Computed values

compound & symmetry & system & lab value & theory & remark & result \\
\hline
cubic tin(IV) iodide & P-43m & - & SnI4 (Pa-3): volume 46.07 Å³/atom (diffraction) & PET-OMat-S+D3(BJ) (machine-learned potential) & - & volume 45.0 Å^3/atom \\
monoclinic InAl2N3 & Cc & +1.5% biaxial strain parallel to (010), zero out-of-plane strain & - & LAK & - & computed minimum direct energy gap 2.747 eV \\
tetragonal Pb2CoZnS4 & P4/mmm & under 3 GPa & - & DFT-PBEsol & - & magnetic moment per atom 0.20 μB/atom \\
orthorhombic AuAlSe2 & Pmn21 & - & - & DFT (LDA) & - & electron effective mass 0.26 m_e \\
tetragonal ordered Ba0.5Sr0.5TiO3 & P4/mmm & - & - & DFT-r2SCAN & - & a 3.956 angstrom; c-axis lattice parameter 7.909 angstrom; density 5.589 g/cm3; ⟨dNN⟩ 2.130 angstrom \\
cubic W3Mn & Pm-3n & - & - & MACE-MPA-0 (machine-learned potential) & - & volume 14.8 Å^3/atom \\
hexagonal Na3VGe2O7 & P63/mmc & - & - & PBE+U & - & computed k-mesh bandgap (can be wider than the actual bandgap, values under 0.1 eV given as 0) 1.58 eV \\
L10 CoPt & P4/mmm & - & - & DFT-PBE & - & formation energy per atom -0.09 eV atom⁻¹ \\
B2 TiRu & Pm-3m & - & a = 3.06 Å (CsCl type) & DFT-PBEsol & - & density 8.764 g/cm3; ⟨dNN⟩ 2.637 angstrom; a 3.045 angstrom; average nearest-neighbor distance at the 8-coordinate Ti site 2.637 angstrom \\
MoSe2 & - & sheet & - & DFT-PBEsol & - & ⟨dNN⟩ 2.515 angstrom; distance between the outermost atomic planes 3.329 angstrom; a 3.267 angstrom; average nearest-neighbor distance at the 3-coordinate Se site 2.515 angstrom \\
orthorhombic ordered TaW0.5Mo0.5C2 & Amm2 & +1.5% (010) biaxial strain & - & DFT-r2SCAN & doubtful & energy relative to the unstrained structure 11.07 meV/atom \\
monoclinic YSc2In3N6 & Cm & - & - & DFT-r2SCAN & - & formation energy per atom -1.01 eV atom⁻¹ \\
tetragonal BaPbZr2O6 & P4/mmm & - & - & DFT (LDA) & - & volume 14.1 Å^3/atom \\
CuAu-ordered GaP0.5As0.5 & - & - & - & DFT-PBE & - & volume 22.3 Å^3/atom \\
Hf3S5Se & - & 2D sheet, ε_biax = -0.75% in plane & - & RPBE & - & conduction band minimum below the vacuum level 4.97 eV \\
bcc molybdenum & - & - & C44 110 GPa (single crystal, 293 K, ultrasonic) & DFT-PBE & - & elastic constant C44 102.0 GPa \\
orthorhombic PdNi3GeSi & Pmma & under 3 GPa & - & revPBE & - & computed band gap Eg 0.00 eV \\
cubic perovskite cesium strontium fluoride & - & - & a = 4.75 Å & DFT-PBE & - & density 4.087 g/cm3; ⟨dNN⟩ 2.616 angstrom; a 4.831 angstrom; average nearest-neighbor distance at the 6-coordinate Sr site 2.416 angstrom \\
Ga2Se2Te & - & 2D sheet, with the lattice vectors of Sb2Se2Te & - & DFT-PBEsol & doubtful & near-Fermi-level density of states (DOS, window half-width ≈ 0.2 eV) 0.516 states/eV per atom \\
Ga4P3As & Amm2 & - & - & GFN1-xTB (tight binding) & without LO-TO splitting & top zone-centre optical mode 311 cm⁻¹ \\
monoclinic GaAl2As3 & Cm & Cm configuration, 39% heteroatomic pairs & - & DFT-PBE & - & volume 23.7 Å^3/atom \\
orthorhombic Zn3SeTe2 & C222 & - & - & DFT-PBE & - & computed minimum direct energy gap 0.275 eV \\
hexagonal NbMoS2Se2 & P-6m2 & - & - & PBE+D3(BJ) & - & near-Fermi-level density of states (DOS, window half-width ≈ 0.2 eV) 0.473 states/eV per atom \\
BiAsO4 & I-4 & at 1 GPa & - & DFT-PBEsol & - & minimum optical phonon frequency ω_min at the Γ point (imaginary modes negative) 51.33 cm⁻¹ \\
high-temperature clinoenstatite (MgSiO3) & C2/c & - & - & MACE-MPA-0 (machine-learned potential) & - & energy relative to the Pbcn phase 1.51 meV/atom \\
NaCl-type zirconium monosulfide & - & - & - & DFT-PBEsol & without LO-TO splitting & top zone-centre optical mode 263 cm⁻¹ \\
Fe2P-type Pt2Ge & - & under uniaxial strain of +2.25% in the [1-100] direction & - & PET-OMAD-S (machine-learned potential) & - & energy relative to the unstrained structure 2.142 meV/atom; σ_uniaxial (tensile > 0) 2.007 GPa \\
marcasite-type FeP2 & Pnnm & +3% biaxial strain in the (001) plane & - & DFT (LDA) & - & energy relative to the unstrained structure 35.26 meV/atom; mean in-plane normal stress in the tension-positive convention 14.84 GPa \\
rhombohedral ZnSiPAs & R3m & -3% (0001) biaxial strain & - & vdW-DF-cx & - & N(EF) 0.326 states/eV per atom; average band velocity magnitude at EF 4.889 10⁵ m/s; energy relative to the unstrained structure 16.81 meV/atom; mean in-plane normal stress in the tension-positive convention -4.450 GPa \\
rhombohedral ordered Cd0.8Hg0.2Se & R3m & - & - & DFT-PBEsol & - & density 6.110 g/cm3; ⟨dNN⟩ 2.640 angstrom; a 4.317 angstrom; c-axis lattice parameter 52.79 angstrom; average nearest-neighbor distance at the 4-coordinate Se site 2.642 angstrom \\
orthorhombic ordered Hf0.5Ti0.5TaO4 & Cmmm & - & - & SevenNet-l3i5 (machine-learned potential) & - & formation energy per atom -2.94 eV atom⁻¹ \\
trigonal tellurium & - & +1.5% (0001) biaxial strain & - & PBE+D3(BJ) & - & minimum optical phonon frequency ω_min at the Γ point (imaginary modes negative) 79.73 cm⁻¹ \\